1. ordered Mg0.5Zn0.5O [P-3m1]: HSE06@PBE calculated widest gap near the Fermi level 3.772 eV, calculated gap between filled and empty levels 3.772 eV; vs measured: Mg0.5Zn0.5O (alloy, P63mc): band gap = 4.5 eV (film)
2. BiSbSe2Te [Cm], S at the Se position (site 1 of 4), 1 in 12: PBE0@PBE calculated widest gap near the Fermi level 1.533 eV, calculated gap between filled and empty levels 1.533 eV; vs measured: undoped BiSbSe2Te (phase not stated): band gap = 0.3 eV (single crystal, approximate, bulk gap of topological insulator)
3. ceria (CeO2) [Fm-3m]: HSE03 calculated widest gap near the Fermi level 3.161 eV, calculated gap between filled and empty levels 3.161 eV; vs measured: band gap = 3.2 eV (fluorite, single crystal, UV-visible absorption)
4. tetragonal PbTiO3 [P4mm], neutral Ti monovacancy, 30-atom cell: DFT-HSE06 calculated widest gap near the Fermi level 1.971 eV, calculated gap between filled and empty levels 0.412 eV